DFT results

Compound, Symmetry, System, expt., Method, Remark, Result
Ga2 Te5, #12, "V_Ga⁰, periodic cell with 35 atoms", "Ga2 Te5 (I4/m): smallest direct gap 1.36 eV (film, optical absorption corrected for scattering)", HSE06+D3(BJ), -, calculated largest eigenvalue gap in the neighborhood of the Fermi level 0.503 eV; calculated energy separation between the highest filled and lowest empty states 0.000 eV
In2 S3 Si1, #2, "2D sheet, 1 ML", -, rVV10, -, reciprocal of the direction-averaged inverse hole effective mass 1.698 m_0
(001) Ir2 Si1 surface, #62, t_film = 11.5 Å, -, N12, -, electron work function 4.79 eV
Zr3Se4Te2, -, "S substituting for Te in a sheet, 25% S", -, PBEsol, -, N(E) within ~0.4 eV of EF 0.209 states/eV per atom
V3Ga2C, P4132, -, -, HSE06, doubtful: it includes the strain energy of another functional's geometry, enthalpy of formation -0.52 eV atom⁻¹
W6Fe7, R-3m, -, -, PBEsol+DMFT, -, largest paramagnetic-state d-shell local moment at long times 0.608 μB; highest instantaneous on-site magnetic moment of the d electrons 1.911 μB; quasiparticle mass enhancement 1.605
Co1 Fe1 Rh2 Ti8, #139, -, -, LDA, doubtful: it includes the strain energy of another functional's geometry, enthalpy of formation -0.47 eV atom⁻¹
Pt3S2Se2Te2, C2/m, "(110) surface, 11.0 Å film", -, PBEsol, -, electron work function 5.26 eV
Ag2 As1 Cu1 O4, #1, "Cl_O (site 3 of 4), 1 out of 16", -, AM05, doubtful: it includes the strain energy of another functional's geometry, substitution energy E_sub 0.91 eV
MgZnAl4O8, Amm2, -, -, PBEsol, -, average bond length from Zn to its 6 closest atoms 2.158 angstrom
Ag2 Br2 Cl3 Cs3, #139, -, -, mTASK, -, CBM effective mass 0.40 m_0
Co1 Fe3 In4 Ti8, #1, -, -, PET-OMat-S (machine-learned potential), -, aggregate shear-wave velocity VS 2.282 km s⁻¹; Debye temperature (elastic) 297.6 K
Mo2C, P-31m, "(10-10) surface, 9.0 Å film", -, r2SCAN, -, N(E) within ~0.2 eV of EF 0.780 states/eV per atom
BaAg2SnS3Se, P1, -, -, r2SCAN, -, enthalpy of formation -0.92 eV atom⁻¹
GeO2, I-4, "P substituting for O (site 2 of 2), 1 in 24", "undoped GeO2 (rutile, P42/mnm): band gap 4.68 eV (10 K, optical absorption)", RS-DDH, -, calculated largest eigenvalue gap in the neighborhood of the Fermi level 4.797 eV; calculated energy separation between the highest filled and lowest empty states 4.797 eV; total magnetization of the cell 1 μB; largest local spin magnetic moment μ_spin 0.498 μB
Co8 Nb3 Pt1, #156, -, -, r2SCAN, not the ground state, N(E) within ~0.4 eV of EF 1.079 states/eV per atom; spin polarization near the Fermi level -29.67 %; largest local spin magnetic moment μ_spin 1.829 μB
Mn1 Ni14 Ta1, #123, "Nᵢ⁰, 32-atom cell, chemical potentials of the pure elements", -, PET-OMat-S (machine-learned potential), -, formation energy E_f 0.34 eV
(010) Nb5 V1 surface, #12, t_film = 20.4 Å, -, optB88-vdW, -, calculated band-gap energy 0.00 eV
rock-salt CdO, -, -, volume 12.94 Å³/atom (diffraction), HSE06, -, volume 13.0 Å³ per atom
Au1 Cl2 K1, #194, -, -, DD-r2SCANH, -, calculated largest eigenvalue gap in the neighborhood of the Fermi level 7.205 eV; calculated energy separation between the highest filled and lowest empty states 7.205 eV
(110) Hf1 Mn2 Nb1 surface, #225, t_film = 4.3 Å, -, PBEsol, -, γ_surf 2.36 J m-2
Ge1 Se2 Sn1, #11, "2D sheet, 2-layer", -, r2SCAN+rVV10, -, VBM depth below vacuum 4.83 eV
gamma-InSe, #160, "2D sheet, 1 ML", "InSe (layered, R3m): electron affinity 4.45 eV (few layers)", rVV10, -, electron affinity (EA) 4.77 eV
N1 Ti1 V1, #65, -, -, vdW-DF-cx, -, N(E) within ~0.4 eV of EF 0.729 states/eV per atom